- zinc-blende GaP [F-43m], (110) surface, 9.7 Å film: DFT-PBE IP 5.34 eV [observed: ionisation energy 6.01 eV ((110) face)]
- (100) AgInTe<sub>2</sub> surface [P-42<sub>1</sub>m], 11.0-Å-thick slab: DFT-PBEsol IP 5.06 eV
- (010) GeSiN<sub>2</sub>O surface [Cm], 6.0-Å-thick slab: HSE03 IP 7.36 eV
- (11-20) ZnCdO<sub>2</sub> surface [R3m], 6.9-Å-thick slab: DFT (r2SCAN) IP 5.81 eV